Computed values

hexagonal LaBr3 (P63/m, hexagonal) | r2SCAN+D3 | lattice parameter a 7.976 Å | length of lattice vector c 4.513 Å [experiment: a = 7.971, c = 4.522 Å]
MgNi3C (Pm-3m) | vdW-DF-cx | magnetic moment 0.0 μB per atom
AuCu3-type Pt3Y | vdW-DF2 | ΔHf -1.1 eV atom⁻¹ [experiment: formation enthalpy = -348 kJ/mol (give or take 0.021, by direct synthesis calorimetry)]
θ-Al13Fe4 | AM05 | lattice parameter a 15.319 Å | unit-cell parameter b 7.947 Å | length of lattice vector c 12.324 Å | interaxial angle β 107.67 degrees [experiment: a = 15.495, b = 8.084, c = 12.491 Å (monoclinic, powder XRD, on the paper's own axes)]
B11 AgZr (P4/nmm, tetragonal) | r2SCAN0 | ΔHf -0.1 eV atom⁻¹
zincospiroffite (Zn2Te3O8) | BLYP (remark: it relaxed far from the starting structure) | lattice parameter a 14.537 Å | unit-cell parameter b 5.178 Å | length of lattice vector c 12.783 Å | interaxial angle β 101.30 degrees [experiment: a = 12.681, b = 5.2, c = 11.786 Å (single crystal, single-crystal X-ray diffraction, on the paper's own axes)]
pyrite-type OsSe2 | revPBE | ΔHf -0.1 eV atom⁻¹ [experiment: formation enthalpy = -120.1 kJ/mol, or -0.4149 eV/atom (298.15 K)]
barite (BaSO4), using the r²SCAN-relaxed structure | RPA | bulk modulus K 57 GPa [experiment: bulk modulus = 53 GPa (barite, isotropic polycrystal average)]
NaCl-type NaBr, cell and ions relaxed in r2SCAN+rVV10 | CAM-B3LYP | computed direct gap Eg^dir 8.31 eV [experiment: band gap = 7.5 eV (NaCl structure, approximate value)]
chalcopyrite CuAlS2 (I-42d), on the r2SCAN structure | r2SCAN0 | computed E_gap 4.1 eV [experiment: band gap = 3.5 eV (optical absorption and thermoreflectance)]
monoclinic CaSi2O5 | DFT (PBE) | bulk modulus K 161 GPa [experiment: bulk modulus = 178.2 GPa (single crystal, single-crystal X-ray diffraction to 5.9 GPa)]
ZrGeO4 (I41/a) | B3LYP | cell volume per atom 11 A^3/atom [experiment: volume = 10.41 Å³/atom (diffraction)]
cubic NaClO3 | PBEsol, Reuss's bound at 300 K, on the crystal relaxed again in that | bulk modulus K 20 GPa [experiment: bulk modulus = 25.9 GPa (single crystal, 298 K, from single-crystal elastic constants)]
CePt2 (Fd-3m) | rVV10 | lattice parameter a 7.848 Å [experiment: a = 7.73 Å (MgCu2 type (C15), X-ray diffraction)]
wolframite WNiO4 | r2SCAN+rVV10 | spin moment of nickel 1.63 Bohr magnetons [experiment: ordered moment = 2.25 μB (single crystal, for Ni, single-crystal neutron diffraction)]
Ba2EuSbO6 (Fm-3m) | B3LYP | spin moment of europium 5.87 Bohr magnetons
wurtzite-derived ZnSiN2, using the r²SCAN-relaxed structure | HSE06 hybrid DFT | computed E_gap 4.9 eV
Heusler Co2FeGe (Fm-3m) | MS2 | spin moment of cobalt 1.50 Bohr magnetons | spin moment of iron 3.01 Bohr magnetons [experiment: ordered moment = 2.56 μB (for Fe, 5 K, powder neutron diffraction)]
IrAs3 (Im-3, cubic) | DFT-LDA | computed E_gap 0.2 eV
ZnCs2Ge3Te8 (P212121, orthorhombic) | HSE06 hybrid DFT | cell volume per atom 40 A^3/atom [experiment: volume = 35.86 Å³/atom (293 K, diffraction)]
alpha-As2Te3 (C2/m, monoclinic) | vdW-DF2 | bulk modulus K 18 GPa [experiment: bulk modulus = 24 GPa (powder, high-pressure X-ray diffraction)]
M'-TaYO4 | HSE06 hybrid DFT | computed direct gap Eg^dir 6.14 eV [experiment: TaYO4 (C2/c): optical gap = 5.0 eV (single crystal, absorption edge from Tauc plots of polarized transmittance)]
Ru2Si3 (Pbcn, orthorhombic) | vdW-DF2 | cell volume per atom 15 A^3/atom [experiment: volume = 13.45 Å³/atom (diffraction)]
La5Si3 (I4/mcm, tetragonal) | SCAN | magnetic moment 0.1 μB per atom